Benchmark for Cs2SiF6 (Fm-3m)

### Formation energy
| source | value | notes |
|---|---|---|
| PBE+D3(BJ) | -3.205 eV/atom | calculated |
| SevenNet-0 (machine-learned potential) | -3.137 eV/atom | calculated |
| HSE06 | -3.307 eV/atom | calculated |
| PBEsol | -3.215 eV/atom | calculated |
| r²SCAN | -3.43 eV/atom | calculated |
| r2SCAN+D3(BJ) | -3.414 eV/atom | calculated |
| the RPA on formation and cohesion (on PBEsol's orbitals) | -3.34 eV/atom | calculated |
| PBE | -3.157 eV/atom | calculated |
| LDA | -3.402 eV/atom | calculated |
| r2SCAN+rVV10 | -3.475 eV/atom | calculated |
| PBE+D3 | -3.319 eV/atom | calculated |
| SevenNet-l3i5 (machine-learned potential) | -3.201 eV/atom | calculated |
| r2SCAN+D3(BJ)-ATM | -3.453 eV/atom | calculated |
| PBEsol+D3 | -3.399 eV/atom | calculated |
| experiment | -2801 kJ/mol, or -3.226 eV/atom | formation enthalpy, 298 K |

### Lattice constant a
| source | value | notes |
|---|---|---|
| PBE | 9.063 Å | calculated |
| HSE06 | 8.991 Å | calculated |
| r²SCAN | 8.885 Å | calculated |
| PBEsol | 8.835 Å | calculated |
| experiment | 8.864 Å | single crystal, 200 K, single-crystal X-ray diffraction |
| experiment | 8.89 Å | - |
| experiment | 8.88 Å | K2PtCl6 type |
| experiment | 8.895 Å | powder, Debye-Scherrer X-ray diffraction |

### Volume
| source | value | notes |
|---|---|---|
| PET-MAD-S 1.6+D3(BJ) (machine-learned potential) | 19.07 Å³/atom | calculated |
| MS2 | 19.59 Å³/atom | calculated |
| SevenNet-0 (machine-learned potential) | 20.66 Å³/atom | calculated |
| LDA | 17.52 Å³/atom | calculated |
| MACE-MPA-0+D3(BJ) (machine-learned potential) | 20.22 Å³/atom | calculated |
| CHGNet 0.3.0 (machine-learned potential) | 20.36 Å³/atom | calculated |
| LAK | 18.99 Å³/atom | calculated |
| PBE | 20.68 Å³/atom | calculated |
| r²SCAN | 19.48 Å³/atom | calculated |
| r2SCAN+rVV10 | 18.74 Å³/atom | calculated |
| PBE+D3 | 19.46 Å³/atom | calculated |
| PET-OMAD-S (machine-learned potential) | 19.2 Å³/atom | calculated |
| PBEsol | 19.16 Å³/atom | calculated |
| HSE06 | 20.31 Å³/atom | calculated |
| experiment | 19.52 Å³/atom | diffraction |

### Highest zone-center phonon (calculated without LO-TO splitting)
| source | value | notes |
|---|---|---|
| r2SCAN+D3(BJ) | 720.9 cm⁻¹ | calculated |
| PET-MAD-S 1.6+D3(BJ) (machine-learned potential) | 723.6 cm⁻¹ | calculated |
| r2SCAN+D3(BJ)-ATM | 720.6 cm⁻¹ | calculated |
| PBE | 682.2 cm⁻¹ | calculated |
| PBEsol | 708.6 cm⁻¹ | calculated |
| HSE06 | 722 cm⁻¹ | calculated |
| CHGNet 0.3.0 (machine-learned potential) | 677.6 cm⁻¹ | calculated |
| r²SCAN | 718.8 cm⁻¹ | calculated |
| experiment | 723 cm⁻¹ | powder, infrared absorption in Nujol mull |